DFT results

| compound | symmetry | case | method | remark | result | experimental value |
|---|---|---|---|---|---|---|
| tetragonal ScTi2PtN (100) | I4/mcm, #140 | 8.5 Å slab | GAM | doubtful: it includes the strain energy of another functional's geometry | surface formation energy 2.04 J/m² | - |
| tetragonal platinous sulfide | P42/m, #84 | - | DD-r2SCANH | - | computed largest eigenvalue gap in the neighborhood of the Fermi level 0.836 eV; computed HOMO-LUMO energy gap ΔEHL 0.836 eV | PtS (P42/mmc): optical gap = 1.4 eV (at an unstated temperature, by diffuse reflectance) |
| tetragonal ordered Cd$_{0.25}$Hg$_{0.5}$Zn$_{0.25}$S | I$\bar{4}$2m, #121 | B on the Zn site, 1 in 4 | SG4 | - | substitutional energy 1.96 eV | - |
| monoclinic Zr3W3N4 | C2, #5 | neutral point defect Zr_W (site 2 of 2), 30-atom supercell | DFT-r2SCAN | - | mean radial displacement of the defect's first coordination shell (positive outward) 0.071 Å; maximum host-atom displacement 0.095 Å | - |